Simulation summary

MnPtNi$_6$ (Fm$\bar{3}$m), +0.75% axial strain in the [001] direction
functional: DFT (PBEsol)
magnetic moment per atom: 0.92 Bohr magnetons per atom

HfMn$_2$Pd$_9$ (R$\bar{3}$m)
functional: DFT (PBE)
magnetic moment per atom: 0.00 Bohr magnetons per atom

cubic SrRuO$_3$ (Pm$\bar{3}$m)
functional: DFT (PBE)
remark: doubtful
magnetic moment per atom: 0.37 Bohr magnetons per atom
experiment: SrRuO3 (orthorhombic): saturation moment per atom 0.28 μB (low temperature)

HgCoVO4 (Cmcm)
functional: PBE+U
magnetic moment per atom: 0.57 Bohr magnetons per atom

FePS$_3$ (C2/m)
functional: LDA+U
remark: not the ground state
magnetic moment per atom: 0.00 Bohr magnetons per atom

RuNbO$_4$ (Cmmm), (001)-plane biaxial strain: +1.2%
functional: r2SCAN meta-GGA
magnetic moment per atom: 0.21 Bohr magnetons per atom

KCoVF$_6$ (C2/c)
functional: r2SCAN meta-GGA
magnetic moment per atom: 0.00 Bohr magnetons per atom

rutile VO$_2$ (P4$_2$/mnm), moments aligned ferromagnetically
functional: LDA+U
magnetic moment per atom: 0.33 Bohr magnetons per atom

VSi$_4$C$_5$ (Imm2), lattice fixed to that of NbSi$_4$C$_5$
functional: DFT (PBEsol)
magnetic moment per atom: 0.10 Bohr magnetons per atom

MnZnSe2 (C2/m)
functional: PBEsol+U
magnetic moment per atom: 0.00 Bohr magnetons per atom

LiCrPBr (P3m1), (0001)-plane biaxial strain: +1.5%
functional: DFT (PBEsol)
magnetic moment per atom: 0.75 Bohr magnetons per atom

Lu$_2$CoIn$_3$ (P6$_3$/mmc), +1.2% axial strain in the [0001] direction
functional: DFT (PBEsol)
magnetic moment per atom: 0.03 Bohr magnetons per atom

BaFe$_2$B$_2$O$_7$ (Cmcm)
functional: PBE+U
magnetic moment per atom: 0.00 Bohr magnetons per atom

β-H$_2$NiO$_2$, under biaxial strain of +1.5% in the (0001) plane, other dimensions fixed
functional: rev-vdW-DF2
magnetic moment per atom: 0.40 Bohr magnetons per atom

K3YV2O8 (P-3m1)
functional: PBE+U
magnetic moment per atom: 0.00 Bohr magnetons per atom

CrTi$_6$C$_4$Ge (P$\bar{6}$m2)
functional: DFT (PBEsol)
remark: doubtful: the run may have ended in a false, metastable or unconverged electronic or spin state
magnetic moment per atom: 0.00 Bohr magnetons per atom

NbOsCo$_3$Cu$_3$ (P$\bar{4}$m2)
functional: DFT (PBEsol)
magnetic moment per atom: 0.38 Bohr magnetons per atom

Li$_2$VS$_2$ (P$\bar{4}$m2)
functional: DFT (PBEsol)
magnetic moment per atom: 0.60 Bohr magnetons per atom

MnSe (P6$_3$/mmc), lattice fixed to that of NiSe
functional: DFT (PBE)
magnetic moment per atom: 1.35 Bohr magnetons per atom

full-Heusler MnCo$_2$Ga
functional: DFT (PBEsol)
magnetic moment per atom: 1.02 Bohr magnetons per atom
experiment: saturation moment per atom 1.012 μB (L21 full Heusler (Cu2MnAl type), magnetometry)

FeNi$_2$O$_3$ (P$\bar{3}$m1), (10$\bar{1}$0)-plane biaxial strain: -0.8%
functional: DFT (PBE)
remark: not the ground state
magnetic moment per atom: 1.29 Bohr magnetons per atom

Fe$_5$B$_2$Si (I4/mcm), (001)-plane biaxial strain: -1.6%
functional: DFT-LDA
magnetic moment per atom: 1.00 Bohr magnetons per atom
experiment: Fe5B2Si (I4/mcm): net moment 1.13 μB/atom (at 5 K, from the magnetisation in 5 T, on a polycrystal)

MnFeNi$_6$ (P4/mmm), under biaxial strain of +1.6% in the (001) plane, other dimensions fixed
functional: DFT (PBE)
magnetic moment per atom: 1.25 Bohr magnetons per atom

Rb$_2$MnF$_4$ (I4/mmm), (001)-plane biaxial strain: +1.5%
functional: DFT (PBEsol)
magnetic moment per atom: 0.00 Bohr magnetons per atom